{"formula": "V4Si2C", "sg": "Pbam", "xc": "r2SCAN", "formation energy [eV/atom]": -0.58}
{"formula": "CoCaSi2", "sg": "P21/m", "xc": "r2SCAN", "formation energy [eV/atom]": -0.53}
{"formula": "cubic Laves phase Co2Sc", "xc": "r2SCAN", "formation energy [eV/atom]": -0.28, "measured": "formation enthalpy = -97.49 kJ/mol, or -0.3368 eV/atom (powder, direct synthesis calorimetry)"}
{"formula": "MgKP", "sg": "P4/nmm", "xc": "r2SCAN", "formation energy [eV/atom]": -0.81}
{"formula": "CoCsO2", "sg": "Cmce", "xc": "r2SCAN", "formation energy [eV/atom]": -1.46}
{"formula": "Li2B2S5", "sg": "Cmcm", "xc": "r2SCAN", "formation energy [eV/atom]": -0.83}
{"formula": "MgNa2GeO4", "sg": "Pc", "xc": "r2SCAN", "formation energy [eV/atom]": -2.21}
{"formula": "MoSc2", "sg": "P4/nmm", "xc": "r2SCAN", "formation energy [eV/atom]": 0.04}
{"formula": "SnCdCu2Se3S", "sg": "Cm", "xc": "r2SCAN", "formation energy [eV/atom]": -0.47}
{"formula": "Mn3Mo2Si", "sg": "P63/mmc", "xc": "r2SCAN", "formation energy [eV/atom]": -0.15}
{"formula": "chalcopyrite magnesium silicon phosphide", "sg": "I-42d", "xc": "r2SCAN", "formation energy [eV/atom]": -0.53}
{"formula": "Cu4Na3S4", "sg": "Pbam", "xc": "r2SCAN", "formation energy [eV/atom]": -0.76}
{"formula": "UKO3", "sg": "Pm-3m", "xc": "r2SCAN", "formation energy [eV/atom]": -3.20, "measured": "formation enthalpy = -1522.9 kJ/mol (powder, 298.15 K, solution calorimetry)"}
{"formula": "Rb2Mg(H2P2O7)2·2H2O", "sg": "P-1", "xc": "r²SCAN+rVV10", "formation energy [eV/atom]": -2.02}
{"formula": "LaLi4P2", "sg": "R-3m", "xc": "r2SCAN", "formation energy [eV/atom]": -0.98}
{"formula": "GaGd3O6", "sg": "Cmc21", "xc": "r2SCAN", "formation energy [eV/atom]": -3.35}
{"formula": "GeS2", "sg": "Ibam", "xc": "rev-vdW-DF2", "formation energy [eV/atom]": -0.30, "measured": "GeS2 (phase not stated): formation enthalpy = -125.4 kJ/mol (298 K)"}
{"formula": "Pd4Au4Cd", "sg": "I4/mmm", "xc": "r2SCAN", "formation energy [eV/atom]": -0.21}
{"formula": "Ti2PbCaO6", "sg": "R3", "xc": "r2SCAN", "formation energy [eV/atom]": -2.97}
{"formula": "InMg2BiO6", "sg": "R3", "xc": "r2SCAN", "formation energy [eV/atom]": -1.99}
{"formula": "NiMoP", "sg": "P-62m", "xc": "r2SCAN", "formation energy [eV/atom]": -0.58}
{"formula": "CuNi9Fe2", "sg": "P4/mmm", "xc": "r2SCAN", "formation energy [eV/atom]": -0.07}
{"formula": "CaCu2Zn9", "sg": "I41/amd", "xc": "HSEsol", "formation energy [eV/atom]": -0.20}
{"formula": "Ga5CoHf", "sg": "P4/mmm", "xc": "r2SCAN", "formation energy [eV/atom]": -0.34}
{"formula": "Pd3BaP2", "sg": "C2/m", "xc": "r²SCANh", "formation energy [eV/atom]": -0.81}
{"formula": "pyrite-type MgSe2", "sg": "Pa-3", "xc": "r²SCAN+rVV10", "formation energy [eV/atom]": -1.00}
{"formula": "PuSb3", "sg": "C2/m", "xc": "r2SCAN", "formation energy [eV/atom]": -0.44}
{"formula": "Th8Nd3", "sg": "R-3m", "xc": "r2SCAN", "formation energy [eV/atom]": 0.03}
{"formula": "scheelite-type barium tungstate", "xc": "r2SCAN", "formation energy [eV/atom]": -2.88, "measured": "formation enthalpy = -407 kcal/mol (298 K)"}
{"formula": "Bi2NiHf6", "sg": "P-62m", "xc": "r2SCAN", "formation energy [eV/atom]": -0.31}
{"formula": "PbTlSe2", "sg": "Pmmn", "xc": "rev-vdW-DF2", "formation energy [eV/atom]": -0.39}
{"formula": "MgS", "sg": "F-43m", "xc": "r2SCAN", "formation energy [eV/atom]": -1.65, "measured": "MgS (Fm-3m): formation enthalpy = -346 kJ/mol, or -1.793 eV/atom (298.15 K)"}